Calculated properties

Calculations on InMo3Te3 (P63/m) ((0001) in-plane biaxial strain of +1.5%) with PET-OMAD-S (machine-learned potential) yield a cell volume per atom of 25.4 Å³/atom.
With CHGNet 0.3.0 (machine-learned potential), we obtain for MgCdCo4O8 (F-43m) (-0.75% biaxial strain in the (110) plane) a cell volume per atom of 10.4 Å³/atom.
Calculations on α-quartz silicon(IV) oxide (P3221) ((0001) in-plane biaxial strain of +1%) with PBE yield a cell volume per atom of 13.2 Å³/atom. As measured, unstrained SiO2 (P3221) has a volume of 12.56 Å³/atom (298 K, diffraction).
Calculations on Cr5Te8 (C2/m) ((001) in-plane biaxial strain of +1%) with LDA yield a cell volume per atom of 22.5 Å³/atom.
With rev-vdW-DF2, we obtain for MoWSe2Te2 (P3m1) (-0.8% strain applied along the [1-100] axis) a cell volume per atom of 22.8 Å³/atom.
Calculations on WC-type tantalum(III) nitride (under 3 GPa pressure) with PET-OMat-S (machine-learned potential) yield a cell volume per atom of 10.9 Å³/atom. Measurements on TaN (P-6m2) at ambient pressure find a volume of 10.78 Å³/atom (diffraction).
With PBEsol, we obtain for Ga5CuSe8 (F-43m) a cell volume per atom of 21.3 Å³/atom.
Calculations on Cu2GaAlO4 (Pnnm) with CHGNet 0.3.0 (machine-learned potential) yield a cell volume per atom of 10.8 Å³/atom.
Calculations on AlScBi2O6 (P4/mmm) with MACE-MPA-0 (machine-learned potential) yield a cell volume per atom of 12.4 Å³/atom.
Calculations on TaZrHf2Se8 (P2/m) with r2SCAN+D3(BJ) yield a cell volume per atom of 24.3 Å³/atom.
With PET-OMat-S (machine-learned potential), we obtain for NbSi5C6 (P3m1) a cell volume per atom of 11.1 Å³/atom.
With r2SCAN, we obtain for Sn2SiGe3 (P3m1) ((0001) in-plane biaxial strain of +1.5%) a cell volume per atom of 26.9 Å³/atom.
With CHGNet 0.3.0 (machine-learned potential), we obtain for AlFe2O4 spinel (Fd-3m) a cell volume per atom of 10.5 Å³/atom.
With PBE+D3, we obtain for 3R-gallium monoselenide ((0001) in-plane biaxial strain of -1%) a cell volume per atom of 24.9 Å³/atom. In experiments on unstrained GaSe (P63/mmc), the volume is 24.24 Å³/atom (diffraction).
Calculations on hafnium germanate (HfGeO4) (Pc) with LDA yield a cell volume per atom of 10.2 Å³/atom. In the lab, HfGeO4 (I41/a) shows a volume of 10.34 Å³/atom (diffraction).
Calculations on nitratine (NaNO3) (R-3c) with PET-OMat-S (machine-learned potential) yield a cell volume per atom of 13.0 Å³/atom. In the lab, it shows a volume of 12.48 Å³/atom (293 K, diffraction).